Calculated properties

Experiment gives TaP (I41md) a highest zone-centre phonon of 411 cm⁻¹ (single crystal, Raman at room temperature). Calculations on cubic TaP (Fm$\bar{3}$m) with optB88-vdW (remark: without LO-TO splitting) yield a highest Γ-point phonon frequency of 251 1/cm.
With SevenNet-l3i5 (machine-learned potential), we obtain for HfNbO4 (I-4m2) a bulk elastic modulus of 175 GPa.
With PET-OMat-S (machine-learned potential), we obtain for orthorhombic Ni$_{3}$Cu$_{3}$Sb$_{2}$ (Pmm2) a frequency of the lowest Γ-point optical mode (negative values denote imaginary frequencies) of 69.57 1/cm.
With SevenNet-0 (machine-learned potential), we obtain for MgSnZn2O4 (C2/m) a bulk elastic modulus of 88 GPa.
Calculations on tetragonal Hf$_{2}$GeSiO$_{8}$ (I$\bar{4}$) with rSCAN yield a calculated E$_{gap}$ of 4.99 eV.
Calculations on Mn2FePtNi12 (Pmmm) (-2% biaxial strain in the (010) plane) with MACE-MPA-0 (machine-learned potential) yield a strain-induced change in total energy of 8.104 meV atom⁻¹ and a half-trace of the in-plane stress tensor (compression negative) of -5.892 GPa.
Calculations on monoclinic In$_{4}$Ga$_{3}$BN$_{8}$ (Pm) with PET-OMat-S (machine-learned potential) yield an E$_{form}$ of -0.12 eV atom⁻¹.
Calculations on monoclinic Sb$_{3}$AlPAs$_{3}$ (Pm) (at the lattice parameters of In$_{3}$AlPAs$_{3}$) with SCAN yield a N(E) within ~0.2 eV of E$_{F}$ of 0.379 states/eV per atom.
With MACE-MPA-0 (machine-learned potential), we obtain for monoclinic Mg$_{6}$SnZnSe$_{8}$ (C2/m) (biaxially strained by -1% in the (001) plane) a volume of 21.4 Å³ per atom.
With HSEsol, we obtain for MgP2O6 (P42/mnm) a calculated E$_{gap}$ of 4.56 eV.
As measured, unstrained NbCr2 (Fd-3m) has a volume of 14.13 Å³/atom (diffraction). With PET-OMAD-S (machine-learned potential), we obtain for cubic Laves phase NbCr$_{2}$ (biaxially strained by +2.4% in the (001) plane) a volume of 13.7 Å³ per atom.
Calculations on trigonal SrCaCu$_{2}$Sb$_{2}$ (P$\bar{3}$m1) (+2% uniaxial deformation along [0001]) with PBE yield an a-axis length of 4.498 Å, a c-axis lattice parameter of 8.729 Å, a ρ$_{calc}$ of 5.411 g/cm3, a mean nearest-neighbor separation of 2.856 Å, a shortest Ca–neighbor distance in the first coordination shell of 3.290 Å and a longest Ca bond length in the first coordination shell of 3.331 Å.
When unstrained GaP (F-43m) is measured, the volume is 20.24 Å³/atom (diffraction). Calculations on wurtzite GaP (biaxially strained by -0.75% in the (0001) plane) with LDA yield a volume of 19.8 Å³ per atom.
Calculations on orthorhombic TiTaAl$_{6}$ (Cmmm) (biaxially strained by +3% in the (010) plane) with LAK yield a N(E) within ~0.2 eV of E$_{F}$ of 0.314 states/eV per atom.
With PBEsol, we obtain for Ni3Ag3Sn2 (P-4m2) a N(E) within ~0.2 eV of E$_{F}$ of 0.573 states/eV per atom.
Calculations on rhombohedral PbRuP$_{2}$ (R3m) (at 4 gigapascals) with AM05 yield a volume of 21.3 Å³ per atom.
Calculations on triclinic Y$_{6}$CoBr$_{10}$ (P$\bar{1}$) ([100] axis strained by -3%, remaining dimensions unchanged) with PBE yield a total magnetic moment per atom of 0.06 Bohr magnetons per atom.
Calculations on cubic HfNF (F$\bar{4}$3m) (-3.6% uniaxial deformation along [111]) with PBE yield a calculated direct band gap of 4.046 eV.
With vdW-DF-C09, we obtain for rhombohedral MoS$_{2}$ (at 2 gigapascals) a calculated direct band gap of 1.847 eV.
Calculations on monoclinic La$_{2}$YLuO$_{6}$ (Pm) with SevenNet-l3i5 (machine-learned potential) yield a volume of 14.9 Å³ per atom.
Calculations on orthorhombic BaTeF$_{6}$ (Fdd2) (+2% uniaxial deformation along [010]) with optB88-vdW (remark: doubtful) yield a hole effective mass m$_{h}$* harmonically averaged over directions of 6.948 m_e.
With PBE, we obtain for tetragonal Ag$_{3}$Cu$_{3}$N$_{2}$ (P$\bar{4}$m2) (+1.5% uniaxial deformation along [110]) a mean strain normal to the load axis of -0.618 %.
Calculations on tetragonal VZrC$_{2}$ (P4/mmm) with r2SCAN yield a volume of 11.1 Å³ per atom.
Calculations on monoclinic SbNb$_{2}$AsO$_{10}$ (Pm) with r2SCAN yield a volume of 13.0 Å³ per atom.